Simulation summary

- fergusonite NbO4Y: DFT-PBE calculated bandgap energy 3.67 eV; vs experiment: band gap 4.1 eV (powder, absorption edge and luminescence excitation)
- α-cristobalite O2Si: HSE06@PBE calculated bandgap energy 7.41 eV; vs experiment: O2Si (phase not stated): band gap 9.0 eV (indirect)
- Sn4SeS7 (R3m): DFT-PBE calculated bandgap energy 0.92 eV
- chalcopyrite AlCuTe2, (110) facet, 8.5 Å thick: DFT-PBEsol calculated bandgap energy 0.85 eV; vs experiment: bulk AlCuTe2 (I-42d): band gap 2.06 eV (approximate)
- ordered Pt2Si0.75Ge0.25 (I4/mmm, #139): DFT-PBE calculated bandgap energy 0.00 eV
- GeLi2S3 (Cc, #9): HSEsol calculated bandgap energy 3.41 eV
- A-type O3Y2: BLYP calculated bandgap energy 4.14 eV; vs experiment: O3Y2 (Ia-3): band gap 5.6 eV (approximate)
- ordered Si1.5Ge0.5C (C2, #5): DFT-PBEsol calculated bandgap energy 0.00 eV
- epsilon-CoSi: LAK calculated bandgap energy 0.00 eV
- rock-salt PbTe (Fm-3m, #225), (001) facet, 16.4 Å thick: DFT-HSE06 calculated bandgap energy 1.29 eV; vs experiment: bulk PbTe (Fm-3m): band gap 0.31 eV (direct)
- RhPd2, (0001) film, about 14 Å thick ({111} on the underlying cubic axes), with Cu for the outermost Pd: DFT-PBE calculated bandgap energy 0.00 eV
- WOS (Cmmm), (100) surface, 6.9 Å film: PW91 calculated bandgap energy 0.00 eV
- Ca4OPSb (I4mm, #107), (100) facet, 9.1 Å thick: HSE06@PBE calculated bandgap energy 0.71 eV
- NbN, (10-10) film, about 10 Å thick, with Hf for the outermost Nb: DFT-PBEsol calculated bandgap energy 0.00 eV
- ordered Sn0.5Ge0.5S0.5Te0.5 (R3m, #160), (11-20) facet, 6.2 Å thick: DFT-PBE calculated bandgap energy 0.37 eV
- nitratine (NNaO3): HSE06@PBE calculated bandgap energy 5.11 eV
- ordered W0.5Mo0.5Se2 (Pm, #6), sheet, 1 layer thick: HSE06@PBE calculated bandgap energy 2.04 eV; vs experiment: W0.5Mo0.5Se2 (monolayer, P63/mmc): optical gap 1.57 eV (monolayer, 300 K, photoluminescence)
- NiSi (Pmmn, #59), (110) facet, 11.0 Å thick: DFT-r2SCAN calculated bandgap energy 0.00 eV; vs experiment: bulk NiSi (Pnma): band gap 0 eV (metallic, no gap)
- ordered Si0.625Ge0.375 (P1, #1): revTPSS calculated bandgap energy 0.00 eV
- CoFe (P-6m2, #187): DFT-PBEsol calculated bandgap energy 0.00 eV; vs experiment: CoFe (phase not stated): band gap 0 eV (metallic, no gap)
- Zn6SeSTe4 (C2): DFT-PBEsol calculated bandgap energy 1.03 eV
- ordered Ga0.5Al0.5N (P3m1, #156): DFT-PBEsol calculated bandgap energy 2.82 eV
- ordered In0.5Ga0.5As (Cm, #8): DFT-HSE06 calculated bandgap energy 0.51 eV; vs experiment: In0.5Ga0.5As (alloy, F-43m): band gap 0.72 eV (polycrystal, 300 K, direct, n = 5e16 to 2.5e18 cm-3, photoconductivity)
- NaCl-type ILi, (110) facet, 10.6 Å thick: HSE06@PBE calculated bandgap energy 4.47 eV; vs experiment: bulk ILi (Fm-3m): band gap 5.9 eV
- AgSc, (110) film, thickness ≈ 7 Å, Zn substituted for the outermost Sc: DFT-PBE calculated bandgap energy 0.00 eV
- CGeSi2 (P3m1, #156), (11-20) facet, 3.5 Å thick: DFT-PBE calculated bandgap energy 0.18 eV
- SiSn (F-43m), (110) surface, 8.6 Å film, hydrogen-capped: HSE06@PBE calculated bandgap energy 1.73 eV
- HfS3 (P21/m), sheet, 1 layer: PBE+D3(BJ) calculated bandgap energy 1.05 eV; vs experiment: bulk HfS3 (ZrSe3 type, P21/m): optical gap 1.95 eV (diffuse reflectance spectroscopy)
- PbSi5C6 (Cm): DFT-HSE06 calculated bandgap energy 1.65 eV
- HfO4Sn (I41md, #109), (110) facet, 7.3 Å thick: PBE0@PBE calculated bandgap energy 4.77 eV
- NbSe2 (P63/mmc): vdW-DF-C09 calculated bandgap energy 0.00 eV; vs experiment: band gap 0 eV (a metal, no gap)
- ilmenite-type NaNbO3: HSEsol calculated bandgap energy 5.58 eV; vs experiment: NaNbO3 (Pbcm): band gap 3.4 eV (photoconductivity)